Simulation summary

## Al4O9Sc2 [P-3c1]
r2SCAN results
volume: 9.5 Å³ per atom

## Be2EuGe2 [I4/mmm]
r2SCAN results
volume: 16.4 Å³ per atom

## Ba2MnO6Re [R-3m]
PBE+U results
volume: 14.8 Å³ per atom

## MgReO3 [R-3]
r2SCAN results
volume: 10.4 Å³ per atom

## Fe(OH)Cl [Cc]
r²SCAN+U results
volume: 13.3 Å³ per atom

## As2Ba3Cr2O5Sc2 [I4/mmm]
r2SCAN results
volume: 17.9 Å³ per atom

## H3PdTm [Pm-3m]
r2SCAN results
volume: 9.8 Å³ per atom

## NaCuHfSe3 [Cmcm]
r²SCAN+rVV10 results
volume: 21.3 Å³ per atom
experimental value: NaCuHfSe3 (Pnma): volume = 22.00 Å³/atom (diffraction)

## Lu2O6PbSr [R3]
r2SCAN results
volume: 14.6 Å³ per atom

## potassium scandium tungstate [P-3m1]
r2SCAN results
volume: 17.4 Å³ per atom

## dimorphite (tetraarsenic trisulfide) [Pnma]
r²SCAN+D4 results
volume: 26.9 Å³ per atom
experimental value: volume = 26.08 Å³/atom (diffraction)

## AgAuNa2S2 [Ibam]
PBEsol results
volume: 23.6 Å³ per atom

## AsBBe4 [I41/amd]
r2SCAN results
volume: 10.2 Å³ per atom

## Ra6Ni2O9 [I4/m]
r²SCAN+U results
volume: 19.3 Å³ per atom

## rock-salt YSb [Fm-3m]
PBE results
volume: 29.9 Å³ per atom
experimental value: volume = 29.28 Å³/atom (diffraction)

## Cl6InTl3 [R-3]
HSEsol results
volume: 31.2 Å³ per atom

## Ac2MnNiO6 [I4/mmm]
r²SCAN+U results
volume: 12.1 Å³ per atom

## AlHTe [P3m1]
HSE06 results
volume: 28.6 Å³ per atom

## Fe2GdLaO6 [Pmc21]
r²SCAN+U results
volume: 11.9 Å³ per atom

## BrCa2MnO3 [Cmcm]
PBE results
volume: 15.6 Å³ per atom

## AsTa4Te5 [C2/m]
r²SCAN+rVV10 results
volume: 25.6 Å³ per atom

## indium vanadate [I-4]
PBE results
volume: 24.1 Å³ per atom
experimental value: InVO4 (Cmcm): volume = 13.53 Å³/atom (diffraction)

## SrIn4 [C2/m]
r2SCAN results
volume: 28.5 Å³ per atom

## cadmium(II) fluoride [P-3m1]
r²SCAN+rVV10 results
volume: 13.9 Å³ per atom
experimental value: CdF2 (Fm-3m): volume = 13.03 Å³/atom (diffraction)

## AcCsPo2 [R3m]
HSEsol results
volume: 47.5 Å³ per atom

## AlCNSi [P3m1]
HSE06 results
volume: 10.6 Å³ per atom

## Nb9Se [C2/m]
r²SCAN+rVV10 results
volume: 17.8 Å³ per atom

## yttrium nickelate [Pm-3m]
PBE+U results
volume: 10.8 Å³ per atom

## W6OsBe [Pm-3]
r2SCAN results
volume: 15.1 Å³ per atom

## CuSe2Y [P3m1]
r2SCAN results
volume: 23.1 Å³ per atom

## CsCl-type GdAg [Pm-3m]
PBE results
volume: 25.1 Å³ per atom
experimental value: volume = 24.51 Å³/atom (diffraction)

## I8ThZr [I-4]
r²SCAN+rVV10 results
volume: 37.2 Å³ per atom